Simulation summary

TiAu (space group Pm-3m), on the lattice of TiPt by PBEsol -> density of states N(E) averaged over approximately EF ± 0.2 eV 1.507 states/eV per atom, average Fermi velocity 3.006 10⁵ m/s, spin polarization ratio near the Fermi energy 12.12 %, maximum local spin moment 0.226 Bohr magnetons [experimental value: TiAu (Pmma): ordered moment = 0.15 μB (for Ti, at 2 K, by neutron diffraction, on a polycrystal)]
N3NbTiV (space group No. 156), +1.6% biaxial strain in the (11-20) plane, other dimensions held by PBE -> density of states N(E) averaged over approximately EF ± 0.2 eV 0.487 states/eV per atom, energy relative to the unstrained structure 11.48 meV/atom, mean in-plane stress (negative in compression) 11.45 GPa
δ-NW (space group No. 187) by rSCAN -> density of states N(E) averaged over approximately EF ± 0.2 eV 0.497 states/eV per atom, average Fermi velocity 7.271 10⁵ m/s
Mn2Pt2SbSn (space group No. 160) by SCAN -> density of states N(E) averaged over approximately EF ± 0.2 eV 0.417 states/eV per atom, spin polarization ratio near the Fermi energy -6.20 %, maximum local spin moment 4.046 Bohr magnetons
CaCu5-type Cu5Sr, -2% biaxial strain in the (0001) plane by PBEsol (remark: doubtful) -> density of states N(E) averaged over approximately EF ± 0.2 eV 0.486 states/eV per atom, energy relative to the unstrained structure 5.027 meV/atom
PtAgNiAl (space group Pmmm) by PBEsol -> density of states N(E) averaged over approximately EF ± 0.2 eV 0.276 states/eV per atom, average Fermi velocity 3.942 10⁵ m/s
wurtzite CrSe by PBEsol -> density of states N(E) averaged over approximately EF ± 0.2 eV 0.676 states/eV per atom, average Fermi velocity 3.168 10⁵ m/s, spin polarization ratio near the Fermi energy 99.99 %, maximum local spin moment 3.726 Bohr magnetons, energy relative to the NiAs-type phase 221.8 meV/atom [experimental value: CrSe (phase not stated): ordered moment = 2.9 μB (for Cr, in the basal plane, only the component perpendicular to c; non-collinear umbrella structure, total moment is larger, neutron diffraction)]
FePt (space group No. 221) by PBE (remark: not the ground state) -> density of states N(E) averaged over approximately EF ± 0.2 eV 1.362 states/eV per atom, average Fermi velocity 3.176 10⁵ m/s, spin polarization ratio near the Fermi energy -80.02 %, maximum local spin moment 3.041 Bohr magnetons [experimental value: FePt (P4/mmm): ordered moment = 2.8 μB (for Fe)]
GeSSe (space group No. 156), +2% uniaxial strain along [11-20] by r²SCAN+rVV10 -> density of states N(E) averaged over approximately EF ± 0.2 eV 0.158 states/eV per atom
BaNbO2S (space group P4/mmm) by LAK -> density of states N(E) averaged over approximately EF ± 0.2 eV 0.307 states/eV per atom
Ag2Ga2Se3Te (space group P3m1) by PBE+D3(BJ) (remark: doubtful) -> density of states N(E) averaged over approximately EF ± 0.2 eV 0.215 states/eV per atom
GdCuAl (space group P63/mmc) by PBE -> density of states N(E) averaged over approximately EF ± 0.2 eV 0.889 states/eV per atom, spin polarization ratio near the Fermi energy 5.63 %, maximum local spin moment 6.861 Bohr magnetons